formula; space group; system; theory; remark; result; lab value
Ge2IrNi2PdSi2; Pm; -; PET-OMat-S (machine-learned potential); -; volume 14.3 Å³/atom; -
ClI2La2N; P-4m2; -; SevenNet-l3i5 (machine-learned potential); -; lowest optical phonon at the zone centre (negative if imaginary) -170.0 cm⁻¹; -
arsenolite (As2O3); Fd-3m; -; rev-vdW-DF2; without LO-TO splitting; highest zone-center phonon frequency 740 cm-1; As2O3 (P21/c): highest zone-centre phonon = 814 cm⁻¹ (Raman)
ordered Zr0.5Ti0.5S2; P21/m; -; DFT-PBE; -; "density 3.849 g/cm³; mean distance to the nearest neighbour 2.492 Å; lattice constant a 6.476 Å; lattice constant b 3.733 Å; lattice constant c 10.03 Å; β of the conventional cell 107.9 °"; -
Li3RuNi3O8; R-3m; -; r2SCAN+rVV10; -; volume 9.2 Å³/atom; -
ordered GaSe0.5S0.5; -; 2D form; PBE+D3; doubtful; electron affinity 3.61 eV; -
CdHg2SeTe2; P3m1; -; PET-OMAD-S+D3(BJ) (machine-learned potential); -; lowest optical phonon at the zone centre (negative if imaginary) 11.13 cm⁻¹; -
F3La2N3Y2; Pm; [001] axis strained uniaxially by +1.6%; SevenNet-0 (machine-learned potential); -; "energy relative to the unstrained cell 1.022 meV/atom; uniaxial stress, positive in tension 1.181 GPa"; -